- Ti3Au3Zn3Al2Ga [P-1], P-1 order with 44% unlike pairs: DFT (PBEsol) computed band gap 0.00 eV
- Ge4S2SeTe [R3m, rhombohedral]: DFT (PBEsol) (remark: doubtful: it relaxed to a cell whose proportions differ from the given one's by over 8%) computed band gap 0.28 eV
- Rb3SeTe3V [R3m, rhombohedral], constrained to the Rb3NbSeTe3 lattice: DFT-LDA computed band gap 0.65 eV
- Bi2P2Ti3Zr [P-6m2, hexagonal], pressurized to 10 GPa: HSE12s+SOC computed band gap 0.00 eV
- F6O2SiZn3 [P-3m1, trigonal]: CAM-B3LYP computed band gap 8.48 eV
- C4Se6 [P21/c, monoclinic], pressurized to 4 GPa: PBE0 computed band gap 2.20 eV
- beta-silver bismuth diselenide, pressurized to 1.5 GPa: M11 computed band gap 4.84 eV [expt.: AgBiSe2 (P-3m1) at ambient pressure: band gap = 0.6 eV (at an unstated temperature)]
- SSe7Sn3Ti [P3m1, trigonal]: HSE06+D3 computed band gap 0.76 eV
- Rb5CuO2Te [P4/mmm]: WC computed band gap 0.86 eV
- AgCs4Li3Te8Ti2 [C2, monoclinic], -1% biaxial strain parallel to (001): HSE06 hybrid DFT computed band gap 2.06 eV
- Au2InSb [P4/mmm, tetragonal]: rMS-RPBEl computed band gap 0.00 eV
- Co6Fe5In [Immm, orthorhombic], +0.8% biaxial strain parallel to (001): HISS computed band gap 0.00 eV
- dirubidium oxide [Fm-3m, cubic], constrained to the K2O lattice: r2SCAN+D4 computed band gap 2.50 eV
- RhCu4Al5 [C2/m], +4.5% biaxial strain in the (010) plane: HISS computed band gap 0.00 eV
- AlCaIrTi [F-43m, cubic]: B1WC computed band gap 1.51 eV
- Ge4Hf2Ni4Si [Immm, orthorhombic]: HSE06 hybrid DFT computed band gap 0.00 eV
- C5Si4Ti [R3m, rhombohedral], +2% [1-100] uniaxial strain: DFT-LDA computed band gap 1.03 eV
- Ag3AlS4 [Fmm2, orthorhombic]: HSE12s computed band gap 0.00 eV
- O8V3Zr [Cm, monoclinic]: HSE06 hybrid DFT computed band gap 1.99 eV
- MoPt2S8Sn [P2/m, monoclinic], constrained to the SnPt2MoSe8 lattice: rev-vdW-DF2 computed band gap 0.00 eV
- SrAg2F8 [I422]: GW (G₀W₀@PBEsol) computed band gap 5.11 eV
- LiS2Sm [R-3m, rhombohedral]: r2SCAN meta-GGA computed band gap 0.00 eV
- Ge2SSe2Sn2Te [Cm, monoclinic], pressurized to 0.5 GPa: r2SCAN+rVV10 computed band gap 0.49 eV
- In2Al5As6Sb [R3m], -0.75% uniaxial strain along [1-100]: r2SCAN meta-GGA (remark: doubtful: the gap is so narrow that the bands may be crossed or inverted) computed band gap 0.07 eV
- CF2La2 [R-3m, rhombohedral]: r2SCANh computed band gap 1.54 eV
- Cu2Rb2STe [Amm2, orthorhombic], -3% [010] uniaxial strain: HSE06 hybrid DFT computed band gap 2.47 eV
- C16H10HgN4S4 [C2], -2.4% biaxial strain in the (001) plane: TASK computed band gap 3.13 eV
- C4H16Cl6N2Pt [Immm, orthorhombic], -1.6% [100] uniaxial strain: GW (G₀W₀@r2SCAN) computed band gap 5.00 eV
- MgCuHfO4 [Imma]: HSE06 hybrid DFT (remark: doubtful) computed band gap 2.47 eV
- MnO6Sc2Zr [R3, rhombohedral], constrained to the Sc2MnTiO6 lattice: PBEsol+DMFT computed band gap 3.60 eV
- KTe2Ti [R3m, rhombohedral], constrained to the KZrTe2 lattice: DFT-LDA computed band gap 0.00 eV
- Cu3W [P4/mmm, tetragonal]: DFT-LDA computed band gap 0.00 eV